First-principles data

Task: estimate the r2SCAN result for NaCl.
Answer: volume 21.9 Å³ per atom
In experiments on it, the volume is 22.43 Å³/atom (298 K, diffraction).

Task: estimate the PBE result for trigonal Mo2NbCN2 in #156.
Answer: volume 10.5 Å³ per atom

Task: estimate the PBE result for monoclinic ordered Ga0.75Al0.25P0.5As0.5 in #6.
Answer: volume 22.2 Å³ per atom

Task: estimate the PBEsol result for Heusler Ni2MnSn in Fm-3m.
Answer: volume 13.2 Å³ per atom
Experiment gives Ni2MnSn (Fm-3m) a volume of 13.91 Å³/atom (diffraction).

Q: What does PBE give for Sn2Si3Ge4C in P3m1?
A: The volume is 22.5 Å³ per atom.

Q: What does MACE-MPA-0 (machine-learned potential) give for monoclinic ordered Mg0.5Zn0.375Hg0.125Se0.25Te0.75 in #8?
A: The volume is 31.3 Å³ per atom.

Q: What does PET-OMat-S (machine-learned potential) give for tetragonal LaSH in #129?
A: The volume is 18.0 Å³ per atom.

Task: estimate the PET-OMat-S (machine-learned potential) result for rhombohedral SnZnAsSb in #160.
Answer: volume 29.4 Å³ per atom